Calculated properties

compound  space group  functional  result  experiment
bismuthinite (Bi2S3)  -  r2SCANh  lattice parameter a 11.627 Å; lattice parameter b 3.987 Å; lattice constant c 11.192 Å  a = 11.322 Å (powder X-ray diffraction, on the paper's own axes)
half-Heusler HfCoSb  No. 216  vdW-DF3-opt2  lattice parameter a 6.025 Å  a = 6.038 Å
hexagonal Ti5Si3  -  PBEsol  lattice parameter a 7.406 Å; lattice constant c 5.067 Å  a = 7.452, c = 5.142 Å
KV2O4(IO3)3  Ima2  r2SCAN  lattice parameter a 13.795 Å; lattice parameter b 10.260 Å; lattice constant c 8.103 Å  a = 14.136, b = 10.201, c = 8.064 Å (293 K, diffraction, on the paper's own axes)
bismuth cadmium sulfide Bi2CdS4  No. 12  PBE0  lattice parameter a 13.193 Å; lattice parameter b 3.983 Å; lattice constant c 15.059 Å; lattice angle β 115.31 °  a = 13.12, b = 3.986, c = 14.623 Å (single crystal, 296.2 K, single-crystal X-ray diffraction, on the paper's own axes)
olivine Tm2ZnS4  -  rev-vdW-DF2  lattice parameter a 13.280 Å; lattice parameter b 7.732 Å; lattice constant c 6.262 Å  a = 13.308, b = 7.769, c = 6.285 Å (diffraction, on the paper's own axes)
diamond cubic Si  -  PBEsol  lattice parameter a 5.434 Å  a = 5.43 Å (diamond, 300 K)
strontium calcium tungsten oxide Sr2CaWO6  No. 14  rVV10  lattice parameter a 5.804 Å; lattice parameter b 5.928 Å; lattice constant c 10.101 Å; lattice angle β 125.17 °  a = 5.77, b = 5.854 Å (powder X-ray diffraction, on the paper's own axes)
rutile TiO2  No. 136  rev-vdW-DF2  lattice parameter a 4.614 Å; lattice constant c 2.956 Å  a = 4.58, c = 2.95 Å (rutile)
KAg2SbS3  P-1  r2SCAN  lattice parameter a 6.789 Å; lattice parameter b 9.431 Å; lattice constant c 10.990 Å; lattice angle α 91.05 °; lattice angle β 92.98 °; lattice angle γ 90.34 °  -
Cs  No. 225  PBE+D3  lattice parameter a 7.619 Å  -
K3SmGa3B12S12I  No. 182  SCAN  lattice parameter a 12.909 Å; lattice constant c 9.285 Å  a = 12.921, c = 9.318 Å (293 K, diffraction)
Nb2CAs MAX phase  -  PBE+D3  lattice parameter a 3.295 Å; lattice constant c 11.911 Å  a = 3.324 Å (powder, X-ray diffraction)
B2 ScAl  -  MS2  lattice parameter a 3.352 Å  a = 3.45 Å (CsCl type, 298 K)
tetragonal CsAuBr3 perovskite  No. 139  HSE06  lattice parameter a 7.954 Å; lattice constant c 11.731 Å  a = 7.787 Å (tetragonal distorted perovskite, single crystal, 298 K, single-crystal X-ray diffraction)
wurtzite MgTe  No. 186  revPBE+D3  lattice parameter a 4.516 Å; lattice constant c 7.344 Å  a = 4.53, c = 7.36 Å (wurtzite (B4))